| formula | space group | case | functional | remark | result | expt. |
|---|---|---|---|---|---|---|
| NiWO4 | P2/c | Sb substituting for W, 1 in 4 | CAM-B3LYP | not the ground state; doubtful | computed largest spacing between adjacent energy levels near the Fermi level 4.445 eV | undoped NiWO4 (wolframite, P2/c): band gap = 2.97 eV |
| BiLi6KO6 | #166 | - | DD-RSH-CAM | doubtful | computed largest spacing between adjacent energy levels near the Fermi level 4.583 eV | - |
| YHBrI | #187 | neutral V_{I} defect, 32-atom cell | rev-vdW-DF2 | - | computed largest spacing between adjacent energy levels near the Fermi level 1.872 eV; computed ε(lowest unoccupied) − ε(highest occupied) 0.665 eV | - |
| Zn3MgO4 | #139 | - | LDA | - | computed largest spacing between adjacent energy levels near the Fermi level 1.314 eV; computed ε(lowest unoccupied) − ε(highest occupied) 1.314 eV | Zn3MgO4 (alloy, P63mc): band gap = 3.83 eV (film, optical absorption) |
| Cd6SSe2Te3 | #25 | - | TASK | - | computed largest spacing between adjacent energy levels near the Fermi level 1.755 eV; computed ε(lowest unoccupied) − ε(highest occupied) 1.755 eV | - |
| LuF3 | #221 | neutral Lu_{i} defect, 32-atom cell | DD-r²SCANH | - | computed largest spacing between adjacent energy levels near the Fermi level 6.916 eV; computed ε(lowest unoccupied) − ε(highest occupied) 3.701 eV; total spin magnetic moment of the cell 1 Bohr magnetons | - |
| BiTa3K4O12 | #229 | Nb_{Ta} defect, 1 in 6 | GW (G₀W₀@PBE) | - | computed largest spacing between adjacent energy levels near the Fermi level 2.268 eV; computed ε(lowest unoccupied) − ε(highest occupied) 2.268 eV | - |
| AlGa5Sb6 | #25 | - | HSE06 | - | computed largest spacing between adjacent energy levels near the Fermi level 0.997 eV; computed ε(lowest unoccupied) − ε(highest occupied) 0.997 eV | - |
| Ga2SiSe | #122 | - | vdW-DF2 | - | computed largest spacing between adjacent energy levels near the Fermi level 0.785 eV; computed ε(lowest unoccupied) − ε(highest occupied) 0.785 eV | - |
| orthorhombic InS | - | - | HSE06 | doubtful: the k-points may have missed a band edge, or a crossing of bands | computed largest spacing between adjacent energy levels near the Fermi level 1.883 eV; computed ε(lowest unoccupied) − ε(highest occupied) 1.883 eV | band gap = 1.9 eV (single crystal, 300 K, optical measurements) |
| BiCrS3 | P-1 | - | r²SCAN+rVV10 | - | computed largest spacing between adjacent energy levels near the Fermi level 0.693 eV; computed ε(lowest unoccupied) − ε(highest occupied) 0.693 eV | - |
| Pb3Ti2SnO9 | Pmm2 | - | HSE06 | - | computed largest spacing between adjacent energy levels near the Fermi level 3.241 eV; computed ε(lowest unoccupied) − ε(highest occupied) 3.241 eV | - |
| TaTl3S4 | #217 | Pb_{Tl} defect, 1 in 12 | HSE06 | - | computed largest spacing between adjacent energy levels near the Fermi level 2.898 eV; computed ε(lowest unoccupied) − ε(highest occupied) 0.000 eV | undoped TaTl3S4 (I-43m): band gap = 2.6 eV |
| NaO2Br | P21/c | - | r²SCAN50 | - | computed largest spacing between adjacent energy levels near the Fermi level 7.046 eV; computed ε(lowest unoccupied) − ε(highest occupied) 7.046 eV | - |
| Al5Ga2N7 | #44 | - | TASK | - | computed largest spacing between adjacent energy levels near the Fermi level 4.415 eV; computed ε(lowest unoccupied) − ε(highest occupied) 4.415 eV | - |
| Ca2AsH | #63 | - | r²SCAN+D3(BJ) | - | computed largest spacing between adjacent energy levels near the Fermi level 1.392 eV; computed ε(lowest unoccupied) − ε(highest occupied) 1.392 eV | - |
| Bi4Ta2O11 | P-1 | - | HSE06 | - | computed largest spacing between adjacent energy levels near the Fermi level 4.111 eV; computed ε(lowest unoccupied) − ε(highest occupied) 4.111 eV | - |
| AlGa3BAs5 | #44 | Sn_{Al} defect, 1 in 5 | HSE06 | doubtful: the k-mesh, or the interpolation on it, may be too coarse | computed largest spacing between adjacent energy levels near the Fermi level 1.129 eV | - |
| MnY2S4 | #36 | - | r2SCAN | not the ground state | computed largest spacing between adjacent energy levels near the Fermi level 0.689 eV; computed ε(lowest unoccupied) − ε(highest occupied) 0.689 eV | - |
| Ag3AsS4 | #31 | - | HSE06 | - | computed largest spacing between adjacent energy levels near the Fermi level 1.617 eV; computed ε(lowest unoccupied) − ε(highest occupied) 1.617 eV | - |
| Be8PO7 | #9 | middle pair | r²SCAN0 | - | computed largest spacing between adjacent energy levels near the Fermi level 3.932 eV; computed ε(lowest unoccupied) − ε(highest occupied) 3.070 eV; total spin magnetic moment of the cell 2 Bohr magnetons; highest spin magnetic moment among all atomic sites 0.359 Bohr magnetons | - |
| ZrBa2GeO6 | #225 | Ti_{Ge} defect, 1 in 4 | r²SCANh | - | computed largest spacing between adjacent energy levels near the Fermi level 4.210 eV; computed ε(lowest unoccupied) − ε(highest occupied) 4.210 eV | - |
| M-type TaLuO4 | - | Ni_{Ta} defect, 1 in 4 | PBEsol | - | computed largest spacing between adjacent energy levels near the Fermi level 2.148 eV; computed ε(lowest unoccupied) − ε(highest occupied) 0.114 eV | - |
| Al2BP2As | #156 | Sb_{P} defect (next to 1 B), 1 in 18 | evGW@r²SCAN | - | computed largest spacing between adjacent energy levels near the Fermi level 1.864 eV; computed ε(lowest unoccupied) − ε(highest occupied) 1.864 eV | - |
| plumboselite (Pb3SeO5) | #36 | - | HSE06 | - | computed largest spacing between adjacent energy levels near the Fermi level 3.578 eV; computed ε(lowest unoccupied) − ε(highest occupied) 3.578 eV | - |
| SrLaAgSSe2 | Cmcm | I substituting for Se, 1 in 12 | HSE06 | - | computed largest spacing between adjacent energy levels near the Fermi level 2.212 eV; computed ε(lowest unoccupied) − ε(highest occupied) 0.000 eV | - |
| BeSe8 | P1 | middle pair | HSE12s | - | computed largest spacing between adjacent energy levels near the Fermi level 0.910 eV; computed ε(lowest unoccupied) − ε(highest occupied) 0.910 eV | - |
| ZrSi2O6 | C2/c | Ge substituting for Si, 1 in 8 | HISS | - | computed largest spacing between adjacent energy levels near the Fermi level 7.822 eV; computed ε(lowest unoccupied) − ε(highest occupied) 7.822 eV | - |
| α-GaAgO2 | #166 | - | HSE06 | - | computed largest spacing between adjacent energy levels near the Fermi level 2.026 eV; computed ε(lowest unoccupied) − ε(highest occupied) 2.026 eV | optical gap = 2.38 eV (optical onset) |
| Ti2ScLiO6 | #26 | neutral V_{Li} defect, 40-atom cell | vdW-DF-cx | - | computed largest spacing between adjacent energy levels near the Fermi level 2.530 eV; computed ε(lowest unoccupied) − ε(highest occupied) 0.445 eV | - |
| CuK4CsO2Se | #123 | As_{O} defect, 1 in 8 | r²SCAN+D3(BJ) | - | computed largest spacing between adjacent energy levels near the Fermi level 1.212 eV; computed ε(lowest unoccupied) − ε(highest occupied) 0.000 eV | - |
| Al3GaIn2As6 | #156 | - | HSE06 | - | computed largest spacing between adjacent energy levels near the Fermi level 1.253 eV; computed ε(lowest unoccupied) − ε(highest occupied) 1.253 eV | - |